hybrid DFT (HSE06) predicts that a sheet of WMoTe4 has a calculated direct gap E_g,dir of 1.484 eV. PET-OMat-S (machine-learned potential) predicts that SrCa6Cd (space group P4/mmm) (biaxial ε_∥ = +0.8%, (001) plane) (remark: doubtful: it relaxed to a cell whose proportions differ from the given one's by over 8%) has a strain energy of 0.190 meV atom⁻¹ and an avg. in-plane stress (+ = tension) of 0.081 GPa. SevenNet-l3i5+D3(BJ) (machine-learned potential) gives ordered AlSe0.75S0.25 (space group P3m1) a C44 of 5.19 GPa. DFT-PBEsol predicts that hexagonal FeTe (space group P63/mmc) (+1% uniaxial strain parallel to [0001]) has a unit-cell parameter a of 3.998 angstrom, a cell parameter along the c axis of 5.026 angstrom, a D_calc of 8.757 g/cm³, a nearest-neighbor distance averaged over all atoms of 2.570 angstrom, a smallest first-neighbour distance of tellurium of 2.628 angstrom and a maximum first-shell Te–neighbour separation r_max of 2.628 angstrom. Experimentally, unstrained FeTe (NiAs type, P63/mmc) has a = 3.808, c = 5.662 Å. Experimentally, unstrained FeTe (tetragonal, P4/nmm) has a density of 6.8 g/cm³ (298 K). rSCAN gives ordered CuCl0.5I0.5 (space group P3m1) a hole conductivity effective mass (directional harmonic mean) of 0.602 m0. DFT (LDA) gives InC6 (space group P6/mmm) (remark: doubtful: it includes the strain energy of another functional's geometry) a formation energy per atom of 0.2 eV atom⁻¹. r2SCAN+rVV10 gives Sn2OF2 (space group C2/m) a conduction-band effective mass of 0.78 m0. Stillinger-Weber (force field) predicts that zinc-blende ZnSe (space group F-43m) (+1.5% biaxial strain in the (001) plane) has an atomic volume of 23 A^3/atom. Experiment gives unstrained ZnSe (F-43m) a volume of 22.55 Å³/atom (diffraction). DFT-PBEsol gives ordered MgSn0.5Si0.5N2 (space group I-4) (under 4 GPa) a unit-cell parameter a of 4.675 angstrom, a cell parameter along the c axis of 8.713 angstrom, a D_calc of 4.384 g/cm³, a nearest-neighbor distance averaged over all atoms of 1.871 angstrom, a smallest first-neighbour distance of tin of 2.050 angstrom and a maximum first-shell Sn–neighbour separation r_max of 2.050 angstrom. PW91 gives Be2YN2Cl (space group P-6m2) a conduction-band effective mass of 1.08 m0. RPBE predicts that CoPd2Ni (space group P4/mmm) has a calculated energy band gap of 0.0 eV. DFT-PBEsol gives IrCoNiSi6 (space group P3m1) an atomic volume of 14 A^3/atom. DFT-PBEsol gives ZrNb2MoN4 (space group P2/m) a unit-cell parameter a of 5.058 angstrom, a unit-cell parameter b of 2.929 angstrom, a cell parameter along the c axis of 5.797 angstrom, a D_calc of 8.294 g/cm³, a nearest-neighbor distance averaged over all atoms of 2.198 angstrom and a conventional unit cell angle β of 90.14 degrees. HSE06@PBE gives LiZn5O3F5 (space group R3m) a calculated energy band gap of 3.8 eV. PBE+SOC gives a two-dimensional crystal of MoO3 (ε_biax = -0.75% in plane) a hole conductivity effective mass (directional harmonic mean) of 1.173 m0. DFT (LDA) gives AlTaO4 (space group Cmmm) (under 9 GPa) (remark: without LO-TO splitting) a highest phonon wavenumber at q = 0 (without LO–TO splitting) of 900 cm-1.